First-principles data

According to HSE06, RbLi2AsS4 in I-42m has a calculated Eg^dir of 2.98 eV.

According to HSE06, tetragonal Cl₂Cs in I4/mmm, tetragonal has a calculated Eg^dir of 3.39 eV.

At the HSE06 level, tetragonal Ag₂BaSe₄Si in I-42m, tetragonal shows a calculated Eg^dir of 1.97 eV, a D_calc of 5.46 g/cm³ and a ΔE vs. competing phases of -22 meV atom⁻¹. Experiment gives Ag2BaSe4Si (I-42m) a density of 5.631 g/cm³ (tetragonal, calculated from X-ray cell).

At the r²SCAN+U level, elpasolite CoCs₂F₆K (no spin) shows a calculated Eg^dir of 3.85 eV.

According to HSE06, Sr2Lu6O11 in P1 has a calculated Eg^dir of 5.29 eV, a D_calc of 8.88 g/cm³ and a ΔE vs. competing phases of 49 meV atom⁻¹.

At the PBE level, Li3AlP2 in Ibam shows a calculated Eg^dir of 1.81 eV. When Li3AlP2 (Cmce) is measured, the band gap is 2.45 eV (powder, UV-Vis reflectance).

At the HSE06 level, HfO2 in Pca21 shows a calculated Eg^dir of 6.35 eV, a D_calc of 10.46 g/cm³ and a ΔE vs. competing phases of 24 meV atom⁻¹. As measured, HfO2 (monoclinic, P21/c) has a smallest direct gap of 5.61 eV (powder, 300 K, diffuse reflectance). As measured, HfO2 (tetragonal, P42/nmc) has a density of 10 g/cm³ (high-temperature form).

At the r²SCAN+U level, KNa3U4O12 in Im-3 shows a calculated Eg^dir of 2.44 eV.

According to HSE06+D3, monoclinic Cl₂H₆N₂Ni in C2/m, monoclinic has a calculated Eg^dir of 4.37 eV and a D_calc of 2.39 g/cm³.

At the HSE06 level, Ti5Sn2S12 in C2/m shows a calculated Eg^dir of 0.78 eV.

According to HSE06, HfONH in Pnma has a calculated Eg^dir of 4.47 eV.

At the HSE06 level, triclinic HgI₃Pd in P-1, triclinic shows a calculated Eg^dir of 1.25 eV.

At the HSE06 level, tetragonal CuLaOTe in P4/nmm, tetragonal shows a calculated Eg^dir of 2.17 eV. Experiment gives it a band gap of 2.4 eV (powder, optical measurement).

At the HSE06 level, triclinic AuO₆SeY in P-1, triclinic shows a calculated Eg^dir of 3.44 eV.

At the r²SCANh level, chalcopyrite MgP₂Si shows a calculated Eg^dir of 2.08 eV, a D_calc of 2.29 g/cm³ and a ΔE vs. competing phases of -78 meV atom⁻¹. Measurements on it find a band gap of 2.34 eV (chalcopyrite, UV-vis-NIR transmittance) and a density of 2.29 g/cm³ (chalcopyrite, from lattice constants).

According to HSE06, trigonal AlCaHSi in P3m1, trigonal has a calculated Eg^dir of 1.70 eV.

According to HSE06, NaGaBr2Cl2 in Cmcm has a calculated Eg^dir of 5.21 eV.

At the r²SCAN+rVV10 level, triclinic (C₃H₇ON)(CH₄ON₂)₃ in P-1, triclinic shows a calculated Eg^dir of 5.23 eV.

At the HSE06 level, orthorhombic As₂CdNa₂Ra in Pmc2₁, orthorhombic shows a calculated Eg^dir of 0.38 eV.

According to HSE06, cubic Cl₆ReTl₂ in Fm-3m, cubic has a calculated Eg^dir of 3.04 eV.

At the HSE06 level, hexagonal Ac₃AgS₇Sn in P6₃, hexagonal shows a calculated Eg^dir of 1.90 eV, a D_calc of 5.24 g/cm³ and a ΔE vs. competing phases of 151 meV atom⁻¹.

At the PBE0 level, cubic AsF₆K in F-43m, cubic shows a calculated Eg^dir of 9.24 eV and a D_calc of 2.55 g/cm³.

According to HSE06, monoclinic Cl₄HgN₂Ti₂ in C2/c, monoclinic has a calculated Eg^dir of 1.59 eV.

At the HSE06 level, BaReO4Br in Pmn21 shows a calculated Eg^dir of 3.93 eV.

According to HSEsol, RbBiHf2O6 in Pmm2 has a calculated Eg^dir of 5.06 eV, a D_calc of 8.88 g/cm³ and a ΔE vs. competing phases of 18 meV atom⁻¹.

According to HSE06, tetragonal Ag₂AsCs in I4₁/amd, tetragonal has a calculated Eg^dir of 1.27 eV.

At the HSE06 level, trigonal AgP₂SbSe₆ in P-31c, trigonal shows a calculated Eg^dir of 1.74 eV.

According to HSE06, V3O5(OH) in Cm has a calculated Eg^dir of 1.61 eV and a D_calc of 4.53 g/cm³.

According to r²SCAN+rVV10, orthorhombic LiNaSe in Pnma, orthorhombic has a calculated Eg^dir of 3.29 eV.

At the HSE06 level, cubic H₆HfNaRe in F-43m, cubic shows a calculated Eg^dir of 3.48 eV.

At the HSE06 level, orthorhombic CFNSi₂ in Pca2₁, orthorhombic shows a calculated Eg^dir of 5.17 eV.

According to r²SCAN+rVV10, orthorhombic Ba₂S₃Zn in Pnma, orthorhombic has a calculated Eg^dir of 2.28 eV. Experiment gives Ba2S3Zn (Pnma) a band gap of 3.18 eV (powder, optical absorption spectrum).